Computed values

When GaAlPSb (space group Pmm2) is calculated with WC, the calculated band gap is 0.21 eV. We ran GFN1-xTB (tight binding) on wurtzite SiGe (space group P6₃mc) ((0001) biaxial strain, ε = +2.4%) and found that its energy relative to the unstrained cell is 12.79 meV/atom and its mean in-plane stress, positive in tension is 3.514 GPa. When Hf₃Zr₂SSe₉ (space group P3m1) is calculated with r2SCAN+rVV10, the volume is 25.1 Å³/atom. When wurtzite InAs (space group P6₃mc) (-4.5% equibiaxial strain in (0001), other strain components zero) is calculated with DFT-HSE06, the calculated smallest direct gap is 0.743 eV. In the lab, InAs (wurtzite, P63mc) shows a band gap of 0.48 eV (nanostructure, 10 K, polarized photocurrent spectroscopy). When Ta₅W (space group Cmmm) is calculated with DFT-PBEsol, the density of states within about 0.2 eV of the Fermi level is 1.102 states/eV per atom. When SrZnO2 (space group P3121) is calculated with DFT-r2SCAN, the hole mass (harmonic mean over directions) is 2.452 m_e. We ran DFT-PBEsol on Sn₂Ge₃Si₃ (space group R3m) and found that its energy of formation is 0.10 eV/atom. We ran SCAN+rVV10 on AuCu₃ (space group Pmm2) (remark: doubtful: it includes the strain energy of another functional's geometry) and found that its energy of formation is -0.03 eV/atom. In the lab, AuCu3 (Pm-3m) shows a formation enthalpy of -29 kJ/mol, or -0.074 eV/atom (320 K). We ran r2SCAN+D3(BJ) on Sc₂N (space group R3̄m) and found that its volume is 15.8 Å³/atom. When HfPbGe₂O₈ (space group Pmmm) (in the unit cell of HfSnGe₂O₈) is calculated with DFT-HSE06, the calculated smallest direct gap is 2.569 eV. We ran DFT-HSE06 on CoPdGe₄ (space group R3̄m) ((0001) biaxial strain, ε = -2%) and found that its volume is 15.8 Å³/atom. When LaPd₂Si (space group R3̄m) (in the unit cell of LaPd₂Ga) is calculated with HISS (remark: without LO-TO splitting), the top optical phonon is 237 cm-1. When Fe₂CoPd₂Ni (space group P4mm) is calculated with DFT-r2SCAN (remark: without LO-TO splitting), the top optical phonon is 259 cm-1. We ran sX-LDA on T2-MgAl₂C₂ and found that its volume is 10.9 Å³/atom. In the lab, it shows a volume of 11.49 Å³/atom (298 K, diffraction). We ran DFT-PBEsol on Ti₃TaZn₂ (space group P3̄m1) and found that its energy of formation is -0.10 eV/atom. We ran DFT-PBEsol on ScInN₂ (space group Pmn2₁) and found that its calculated band gap is 1.53 eV.